First-principles data

## β-HfNBr
r2SCAN results
m*<sub>DOS</sub>,e: 3.03 m0
electron effective mass in the lightest direction: 0.60 m0
electron effective mass in the heaviest direction: 33 m0
CB to CB+1 separation ΔE at the CBM k-point: 1.28 eV
hole DOS mass: 1.36 m0
minimum eigenvalue of the hole effective-mass tensor: 0.56 m0

## Zr<sub>3</sub>Pd<sub>4</sub>As<sub>4</sub> (zirconium palladium arsenide) (P-43m, #215)
r2SCAN+rVV10 results
remark: without LO-TO splitting
top zone-centre optical mode: 238 1/cm

## NaZnP (sodium zinc phosphide) (P6<sub>3</sub>/mmc, #194)
HSE06 results
calculated E<sub>g</sub> (direct): 2.03 eV

## orthorhombic ScPrO<sub>3</sub>
the Hubbard-I limit (on PBEsol, with multiplets scaled to measurement) results
valency of the f-element ion within the Hubbard-I approximation: 3
VB → f electron transfer energy in the Hubbard-I limit: 5.6 eV